Calculated properties

Crystal, Symmetry, Case, Theory, Remark, Result, measured
monoclinic hafnium titanium selenide (Hf2TiSe6), C2/m, -, SOGGA, doubtful: it includes the strain energy of another functional's geometry, formation energy -1.21 eV per atom, -
tetragonal calcium lanthanum iron germanide (CaLaFe4Ge4), P4/mmm, -, DFT-r2SCAN, -, elastic constant C13 63.38 GPa; elastic constant C33 157.8 GPa; elastic constant C44 42.53 GPa; largest spin moment on one atom 2.872 μB; Poisson's ratio (Hill average) 0.283; longitudinal speed of sound in a polycrystal 4.879 km/s, -
triclinic manganese fluorotitanate, P-1, "-3% biaxial strain parallel to (010), zero out-of-plane strain", DFT-HSE06, doubtful, mean electron effective mass 5.36 electron masses, -
hashemite (barium chromate(VI)), -, -, DFT-r2SCAN, doubtful: two programs disagree under PBEsol, extinction coefficient at 193 nm 1.298, -
rhombohedral GaAl3BAs5, R3m, "R3m-ordered, unlike-pair fraction 21%", DFT-HSE06, -, density 4.231 g/cm³; mean distance to the nearest neighbour 2.338 Å; lattice constant a 3.893 Å; lattice constant c 96.20 Å, -
CH3Cl3Sn, Pnma, at 3 GPa, HSE06+D3, -, volume 16.5 Å³ per atom, "CH3Cl3Sn (Pnma) at ambient pressure: volume = 20.38 Å³/atom (293 K, diffraction)"
monoclinic Pb3Be3S2Se4, Cm, -, PBEsol+D3(BJ), -, volume 23.0 Å³ per atom, -
monoclinic CuAgSiSSe2, P21, -, DFT (LDA), -, theoretical smallest direct gap 0.863 eV, -
hexagonal LaNiCd intermetallic, P-62m, -, DFT-r2SCAN, -, density of states within about 0.2 eV of the Fermi level 0.692 states/eV per atom, -
rutile CrO2, P42/mnm, -, DFT (LDA), not the ground state, density of states within about 0.2 eV of the Fermi level 0.705 states/eV per atom; largest spin moment on one atom 1.696 μB, -
NaGaTe2, P-4m2, -, vdW-DF-C09, -, theoretical band gap 0.24 eV, -
monoclinic magnesium niobium oxide (Mg3Nb2O8), C2/m, -, DFT-PBEsol, -, bulk modulus 115 GPa, -
Ti3C2Si, P63/mmc, "+3% biaxial strain in the (10-10) plane, other dimensions held", DFT-r2SCAN, -, "density of states within about 0.4 eV of the Fermi level 0.323 states/eV per atom; energy relative to the unstrained cell 30.05 meV/atom; mean in-plane stress, positive in tension 12.37 GPa", -
monoclinic C5H5I3GaN, P21/c, same cell size and shape as C5H5Br3GaN, rVV10, -, mean distance to the nearest neighbour 1.458 Å; mean distance from the I site to its first shell of neighbours 2.544 Å, -
rhombohedral bismuth indium sulfide (BiInS3), R3m, -, HSE06+D3, -, volume 24.4 Å³ per atom, -
hexagonal barium strontium ruthenium oxide (BaSrRu2O6), P63/mmc, -, DFT-r2SCAN, -, volume 13.1 Å³ per atom, -
tetragonal sodium uranium oxide (Na4UO5), I4/m, +0.75% strain applied along the [001] axis, DFT-HSE06, -, theoretical band gap 4.11 eV, -
CdMnSe2, Cm, -, DFT-PBEsol, -, mean electron effective mass 0.15 electron masses, -
monoclinic tantalum vanadium sulfide (TaVS4), C2/m, -, HSE06+D3(BJ), -, largest spin moment on one atom 1.437 μB, -
cubic Bi4SiSe8, F-43m, -, MS-B86bl, -, theoretical smallest direct gap 1.541 eV, -
CrIr, P4/mmm, -, MACE-MPA-0 (machine-learned potential), -, elastic constant C44 196.2 GPa; Poisson's ratio (Hill average) 0.209; longitudinal speed of sound in a polycrystal 5.620 km/s; transverse speed of sound in a polycrystal 3.409 km/s; elastic Debye temperature 473.1 K, -
2H-SiGe, -, -, DFT-r2SCAN, without LO-TO splitting, highest zone-center phonon frequency 413 cm⁻¹, "Si0.5Ge0.5 (diamond-type random alloy, Fd-3m): highest zone-centre phonon = 490 cm⁻¹ (film, 300 K, Raman scattering)"
Ba3Sr3Ir3Al2Ga, Cm, +1.6% uniaxial strain along [010], DFT-HSE06, -, "density of states within about 0.4 eV of the Fermi level 0.660 states/eV per atom; energy relative to the unstrained cell 1.244 meV/atom; uniaxial stress, positive in tension 0.655 GPa", -
C15 TaV2, Fd-3m, -, WC, -, density of states within about 0.2 eV of the Fermi level 1.566 states/eV per atom, -